Calculated properties

formula, symmetry, case, observed, theory, remark, result
Fe8Y3Zr, R3m, -, -, r2SCAN + SOC, -, magnetocrystalline anisotropy energy per unit volume 0.061 MJ/m³; magnetocrystalline anisotropy energy 0.0093 meV per magnetic atom; magnetocrystalline anisotropy field μ₀H_A 0.18 T; κ (magnetic hardness) 0.33; upper bound on (BH)_max 96 kJ/m³
BeMgS2, I-42d, -, -, r2SCAN, signs depend on the cell's orientation, ionic part of the EO coefficient r41 0.72 pm/V; ionic part of the EO coefficient r63 0.71 pm/V
Mn3Nb2Ru, C2, -, -, r2SCAN, -, distance to the convex hull 31 meV per atom; E_coh per atom 4.92 eV atom⁻¹; density of states at the Fermi level 1.04 per eV per atom; γ_bare 14.76 mJ/(mol K²); density ρ 8.41 g/cc
Ba6PtCu, R-3, -, -, r2SCAN, -, EFG Vzz (Ba) -7.23 ×10²¹ V/m²; asymmetry parameter η of the Ba EFG tensor 0.34; Ba NQCC (absolute value) 41.3 MHz; highest Ba NQR frequency 21.0 MHz; EFG Vzz (Pt) 1.25 ×10²¹ V/m²; asymmetry parameter η of the Pt EFG tensor 0.00
Cu3K3S7Th2, Cmcm, on the r2SCAN structure, "optical gap = 2.49 eV (at an unstated temperature, by optical spectroscopy)", G0W0 from r2SCAN, -, computed lowest direct bandgap 2.67 eV
FeNaO7V2, C2, -, -, r2SCAN + SOC, -, magnetocrystalline anisotropy energy per unit volume 0.0051 MJ/m³; magnetocrystalline anisotropy energy 0.0045 meV per magnetic atom
half-Heusler NiSnZr, F-43m, on the r2SCAN structure, "band gap = 0.5 eV (half-Heusler, single crystal, angle-resolved photoemission spectroscopy)", "G0W0 and the Wannier-Mott model, for the lowest exciton, which may be dark or indirect", "estimated for the indirect exciton, with the direct one at 1.29 eV, and with the binding by the Wannier–Mott model", computed optical bandgap 0.71 eV
Al13Fe4, C2/m, -, -, r2SCAN, -, Bader partial charge averaged over Fe sites -4.10 e